Computed values

PET-OMat-S (machine-learned potential) gives Co₂Pd₂Ni₃ (space group C2/m, No. 12) a volume per atom of 12.2 Å^3/atom.

r2SCAN+D3(BJ) predicts that YCuP2Se6 (space group P-31c) has a volume per atom of 24.4 Å^3/atom.

rev-vdW-DF2 gives CdGa2SiO6 (space group P-6m2) a volume per atom of 11.8 Å^3/atom.

PET-OMat-S (machine-learned potential) predicts that RuRhNiIr (space group Cmm2, No. 35) has a volume per atom of 13.8 Å^3/atom.

HSE06 hybrid DFT gives Be₂CuScTe₄ (space group Ama2, No. 40) a volume per atom of 26.5 Å^3/atom.

MACE-MPA-0 (machine-learned potential) gives ScInO₃ (space group P2/m, No. 10) a volume per atom of 20.8 Å^3/atom.

PET-OMat-S (machine-learned potential) predicts that ScTiMn₄ (space group P4/mmm, No. 123) has a volume per atom of 13.3 Å^3/atom.

MACE-MPA-0+D3(BJ) (machine-learned potential) predicts that La₂SeO₅ (space group Aem2, No. 39) has a volume per atom of 16.5 Å^3/atom.

vdW-DF3-opt2 predicts that Hf₅Os₄Co (space group P4/mmm, No. 123) has a volume per atom of 16.7 Å^3/atom.

HSE06 hybrid DFT predicts that Sn₃P₄ (space group P-43m, No. 215) has a volume per atom of 25.0 Å^3/atom.

DFT (PBEsol) predicts that Ti₅In₄Si (space group P4/mmm, No. 123) has a volume per atom of 17.6 Å^3/atom.

DFT (PBEsol) predicts that Nb2CoCuAl4 (space group R-3m) has a volume per atom of 14.4 Å^3/atom.

HSE06 hybrid DFT gives ReAu₃Cu (space group C2/c, No. 15) (biaxially strained by -3% in the (100) plane) (remark: doubtful: the cells may differ in a second way, such as a distortion that only some of them made, so their differences needn't come from the stated change) a volume per atom of 15.8 Å^3/atom.

r2SCAN meta-GGA gives M-niobia (space group I4/mmm, No. 139) (+1% uniaxial deformation along [110]) a volume per atom of 14.3 Å^3/atom. In experiments on unstrained Nb2O5 (I4/mmm), the volume is 14.29 Å³/atom (diffraction).

SCAN+rVV10 predicts that ZrFeSb (space group P63mc) (remark: doubtful) has a volume per atom of 18.3 Å^3/atom.

DFT (PBEsol) predicts that Al₅GaAs₅Se (space group P1, No. 1) has a volume per atom of 18.3 Å^3/atom.

MACE-MPA-0 (machine-learned potential) gives Cr₅NiTe₈ (space group P2/m, No. 10) a volume per atom of 23.9 Å^3/atom.

SevenNet-0 (machine-learned potential) gives rutile germanium oxide (space group P4₂/mnm, No. 136) a volume per atom of 9.7 Å^3/atom. Measurements on GeO2 (P42/mnm) find a volume of 9.20 Å³/atom (diffraction).

PET-MAD-S 1.6+D3(BJ) (machine-learned potential) predicts that Cd₆S₂SeTe₃ (space group P3m1, No. 156) has a volume per atom of 30.1 Å^3/atom.

DFT-LDA predicts that Pt₃Rh₃Al₂ (space group Pmmm, No. 47) has a volume per atom of 13.7 Å^3/atom.

r2SCAN meta-GGA predicts that WNi₇ (space group I4/mmm, No. 139) has a volume per atom of 11.1 Å^3/atom.

r2SCAN meta-GGA predicts that ZrCo₆P₄ (space group P-6m2, No. 187) has a volume per atom of 11.3 Å^3/atom.

HSE06+D3 gives C₁₃H₆Cl₂N₃O₂ (space group P2₁/c, No. 14) a volume per atom of 12.2 Å^3/atom. Experimentally, it has a volume of 12.42 Å³/atom (293 K, diffraction).

r2SCAN meta-GGA predicts that Cd₂Ge₃O₈ (space group C2/m, No. 12) (-2.4% uniaxial deformation along [100]) has a volume per atom of 11.3 Å^3/atom.